{"compound": "monoclinic Er2Mo2C3", "space_group": "C2/m", "method": "r2SCAN+rVV10", "remark": "4f levels left out", "theoretical band gap [eV]": 0.00}
{"compound": "rhombohedral magnesium tin nitride", "space_group": "R-3m", "method": "r2SCAN+rVV10", "theoretical band gap [eV]": 2.51, "experimental value": "MgSnN2 (alloy, Fm-3m): band gap = 2.3 eV"}
{"compound": "orthorhombic BaAlH5", "space_group": "Pna21", "method": "HSE06 hybrid DFT", "theoretical band gap [eV]": 3.65}
{"compound": "SrNdCuS3", "space_group": "Pnma", "method": "HSE06 hybrid DFT", "remark": "4f levels left out", "theoretical band gap [eV]": 2.07, "experimental value": "band gap = 1.94 eV (powder, diffuse reflectance)"}
{"compound": "AsTeSe", "space_group": "C2/m", "method": "rev-vdW-DF2", "theoretical band gap [eV]": 0.00}
{"compound": "orthorhombic KCuZrS3", "space_group": "Cmcm", "method": "r2SCAN+rVV10", "theoretical band gap [eV]": 0.82, "experimental value": "optical gap = 1.4 eV (at an unstated temperature, by diffuse reflectance, on a powder)"}
{"compound": "triclinic Hg8Cd7TaTe8S8", "space_group": "P1", "method": "HSE06 hybrid DFT", "theoretical band gap [eV]": 0.00}
{"compound": "Lu2Sn2O7", "space_group": "Fd-3m", "method": "HSE06 hybrid DFT", "theoretical band gap [eV]": 4.42}
{"compound": "Li8Ta7VO24", "space_group": "P1", "method": "r2SCAN meta-GGA", "theoretical band gap [eV]": 2.13}
{"compound": "Ba2MgO3", "space_group": "C2/c", "method": "HSE06 hybrid DFT", "theoretical band gap [eV]": 5.08}
{"compound": "orthorhombic ZnInAlO4", "space_group": "Cmcm", "method": "r2SCANh", "theoretical band gap [eV]": 3.17}
{"compound": "Ca16Ge15O48N", "space_group": "P-1", "method": "r2SCANh", "theoretical band gap [eV]": 1.08}
{"compound": "triclinic Pm15LuSe8O48", "space_group": "P1", "method": "HSE06 hybrid DFT", "remark": "4f levels left out", "theoretical band gap [eV]": 4.81}
{"compound": "double perovskite bismuth nickel manganese oxide", "space_group": "P21/c", "method": "r2SCAN+U", "theoretical band gap [eV]": 1.10}
{"compound": "monoclinic InGa3N4", "space_group": "Cm", "method": "HSE06 hybrid DFT", "theoretical band gap [eV]": 2.18, "experimental value": "In0.25Ga0.75N (alloy, wurtzite, P63mc): band gap = 2.71 eV (film, spectroscopic ellipsometry)"}
{"compound": "Nb3Si2", "space_group": "P4/mbm", "method": "r2SCAN meta-GGA", "theoretical band gap [eV]": 0.00}
{"compound": "tetragonal LiTl2CuSe4", "space_group": "I-4", "method": "HSE06 hybrid DFT", "theoretical band gap [eV]": 0.69}
{"compound": "rhombohedral Y2CSe", "space_group": "R-3m", "method": "r2SCAN+rVV10", "theoretical band gap [eV]": 0.00}
{"compound": "TbO(NO3)", "space_group": "Aem2", "method": "HSE06 hybrid DFT", "remark": "4f levels left out", "theoretical band gap [eV]": 4.67}
{"compound": "Ag3BiO3", "space_group": "I41", "method": "HSE06 hybrid DFT", "theoretical band gap [eV]": 2.62}
{"compound": "orthorhombic SrYCuTe3", "space_group": "Cmcm", "method": "DD-r2SCANH with spin-orbit coupling", "theoretical band gap [eV]": 1.22}
{"compound": "orthorhombic Ho2Pd2Pb", "space_group": "Cmmm", "method": "r2SCAN meta-GGA", "remark": "4f levels left out", "theoretical band gap [eV]": 0.00}
{"compound": "monoclinic Lu31SbO32(O2)16", "space_group": "Cm", "method": "HSE06 hybrid DFT", "theoretical band gap [eV]": 4.42}
{"compound": "delta′-NbN", "space_group": "P63/mmc", "method": "HSE06 hybrid DFT", "theoretical band gap [eV]": 0.00, "experimental value": "NbN (phase not stated): band gap = 0 eV (a metal, no gap)"}
{"compound": "orthorhombic SmBiS3", "space_group": "Pnma", "method": "DD-RSH-CAM", "remark": "4f levels left out", "theoretical band gap [eV]": 2.38}
{"compound": "UN2", "space_group": "Fm-3m", "method": "r2SCAN+rVV10", "theoretical band gap [eV]": 0.84}
{"compound": "tetragonal Hf16Ti16C31S", "space_group": "P4/mmm", "system": "no spin", "method": "r2SCAN meta-GGA", "theoretical band gap [eV]": 0.00}
{"compound": "monoclinic Mg(BF4)F", "space_group": "C2/c", "method": "HSE06 hybrid DFT", "theoretical band gap [eV]": 9.95}
{"compound": "cubic SrMg15C8", "space_group": "F-43m", "method": "r2SCANh", "theoretical band gap [eV]": 1.59}
{"compound": "MgO", "space_group": "Pm-3m", "method": "HSE06 hybrid DFT", "theoretical band gap [eV]": 4.32, "experimental value": "MgO (magnesia, Fm-3m): band gap = 7.8 eV"}
{"compound": "cubic CuAl2S4", "space_group": "Fd-3m", "method": "HSE06 hybrid DFT", "theoretical band gap [eV]": 0.00}
{"compound": "cubic Pr7TiNi8Bi8", "space_group": "F-43m", "method": "HSE06 hybrid DFT", "remark": "4f levels left out", "theoretical band gap [eV]": 0.00}